Formula & Symmetry & System & experiment & Theory & Remark & Result \\
\hline
wurtzite InP & P6$_{3}$mc, No. 186 & - & InP (F-43m): volume = 25.41 Å³/atom (diffraction) & DFT (PBE) & - & cell volume per atom 26 Å^3/atom \\
GeSi$_{5}$ & Imm2, No. 44 & pressurized to 8 GPa & - & Tersoff (force field) & - & lowest q = 0 optical phonon frequency ν$_{opt}$ (minus sign if imaginary) 166.9 cm-1 \\
LaAu3SiAl & P2/m & - & - & DFT (PBE) & - & smallest first-neighbour distance of lanthanum 3.181 Å; d$_{max}$ from La to its first coordination shell 3.632 Å \\
lithium lead silicide Li$_{2}$PbSi & P6$_{3}$/mmc, No. 194 & - & - & DFT (PBE) & - & cell volume per atom 23 Å^3/atom \\
γ-Si3N4 & Fd-3m & - & Si3N4 (P63/m): volume = 10.39 Å³/atom (150 K, diffraction) & AM05 & - & cell volume per atom 8 Å^3/atom \\
cadmium magnesium sulfide Cd$_{2}$MgS$_{3}$ & P3m1, No. 156 & under biaxial strain of +2.4% in the (0001) plane & - & PET-OMat-S (machine-learned potential) & - & cell volume per atom 26 Å^3/atom \\
intermetallic AgIn & P4/mmm, No. 123 & under biaxial strain of -0.5% in the (100) plane & - & DFT (PBEsol) & - & cell volume per atom 20 Å^3/atom \\
GeSi$_{2}$N$_{4}$ & P2$_{1}$/m, No. 11 & under biaxial strain of -0.5% in the (100) plane & - & PBE0@PBE & - & calculated lowest direct bandgap 5.973 eV \\
PdPt3Si4 & Amm2 & +1% uniaxial strain along [010] & - & MACE-MPA-0 (machine-learned potential) & - & cell volume per atom 14 Å^3/atom \\
In$_{2}$AlP$_{2}$Sb & Imm2, No. 44 & +2% uniaxial strain parallel to [001] & - & r2SCAN meta-GGA & - & cell volume per atom 27 Å^3/atom \\
BaPbTiSnO$_{6}$ & Ama2, No. 40 & - & - & SevenNet-l3i5 (machine-learned potential) & - & formation energy -2.2 eV per atom \\
thallium bismuth selenide TlBiSe$_{2}$ & R-3m, No. 166 & under biaxial strain of +1% in the (0001) plane & - & SevenNet-l3i5 (machine-learned potential) & - & cell volume per atom 31 Å^3/atom \\
molybdenum cobalt silicide MoCoSi$_{4}$ & R-3m, No. 166 & pressurized to 10 GPa & - & revTPSS & - & density of states within about 0.2 eV of the Fermi energy 0.358 states/eV per atom \\
ScGa2BP4 & Pm & at 8 GPa & - & PET-OMat-S (machine-learned potential) & - & cell volume per atom 18 Å^3/atom \\
Sb & Pm-3m, No. 221 & - & - & r2SCAN meta-GGA & - & Fermi velocity averaged over the Fermi surface 16.59 10⁵ m/s \\
alpha-Sr$_{2}$CrO$_{4}$ & - & - & - & DFT (PBE) & - & formation energy -2.5 eV per atom \\
tungsten molybdenum selenide WMoSe$_{4}$ & Cc, No. 9 & - & - & rev-vdW-DF2 & - & unit-cell parameter a 13.57 Å; unit-cell edge length b 6.614 Å; lattice parameter c 5.728 Å; density 8.019 g cm⁻³; nearest-neighbor distance averaged over all atoms 2.541 Å; β (conventional cell) 106.3 deg \\
NiCl2 & - & sheet & - & DFT (PBEsol) & - & unit-cell parameter a 3.416 Å; nearest-neighbor distance averaged over all atoms 2.355 Å; thickness between the outermost atoms 2.574 Å \\
BePr3PSe4 & P-43m & at 1 GPa & - & DFT (PBEsol) & - & cell volume per atom 26 Å^3/atom \\
CdPb$_{3}$TeSe$_{3}$ & Cm, No. 8 & - & - & optB88-vdW & - & calculated band gap E$_{g}$ 0.0 eV \\
Al2 Ga1 In1 O6 & R3, No. 146 & -1.5% uniaxial deformation along [11-20] & - & DFT (PBEsol) & - & strain energy 2.202 meV/atom; uniaxial stress σ (positive in tension) -4.601 GPa \\
titanium vanadium tin selenide Ti$_{2}$VSnSe$_{8}$ & P-3m1, No. 164 & under biaxial strain of -1.2% in the (0001) plane & - & PBE+D3(BJ) & - & perpendicular strain ε$_{⊥}$ along the (0001) normal 0.750 % \\
PbMgSSe & Pmm2, No. 25 & - & - & WC & - & cell volume per atom 25 Å^3/atom \\
Sb$_{2}$Se$_{3}$ & Pnma, No. 62 & uniaxial ε_[001] = -1.5%, ε$_{⊥}$ = 0 & unstrained Sb2Se3 (orthorhombic, Pnma): smallest direct gap = 1.17 eV (298 K) & HSE06@PBE & - & calculated lowest direct bandgap 1.205 eV \\
cubic PbZrO$_{3}$ & Pm-3m, No. 221 & - & - & HSE06@PBE & - & calculated band gap E$_{g}$ 3.5 eV \\
SiSe$_{2}$ & Ibam, No. 72 & at the lattice parameters of SiS$_{2}$ & - & PBE+D3(BJ) & - & conduction-band effective mass 0.46 m₀ \\
SiGe & P2$_{1}$, No. 4 & - & - & DFT (PBEsol) & - & shear modulus (VRH average) 53.84 GPa; VRH-averaged elastic modulus E 128.0 GPa; VRH Poisson's ratio 0.189; empirically predicted hardness H$_{V}$ 8.130 GPa; polycrystalline P-wave velocity 5.640 km s⁻¹ \\
vacancy-ordered double perovskite Cs$_{2}$HfCl$_{6}$ & - & - & optical gap = 5.6 eV (powder, photoluminescence excitation maximum of the intrinsic 375 nm emission) & r2SCAN meta-GGA & - & calculated band gap E$_{g}$ 4.4 eV \\
hafnium zirconium oxide HfZrO$_{4}$ & R-3m, No. 166 & - & - & DFT (PBEsol) & - & cell volume per atom 11 Å^3/atom \\
indium gallium aluminum phosphide In$_{2}$Ga$_{3}$AlP$_{6}$ & P3m1, No. 156 & - & - & AM05 & - & conduction-band effective mass 0.18 m₀ \\
LiPF$_{6}$ & R-3, No. 148 & under biaxial strain of +1% in the (0001) plane & - & DFT (PBE) & without LO-TO splitting & ω$_{max}$(Γ) 769 cm-1 \\
cubic NaWO$_{3}$ & - & - & - & DFT (PBEsol) & doubtful & density of states within about 0.2 eV of the Fermi energy 0.196 states/eV per atom \\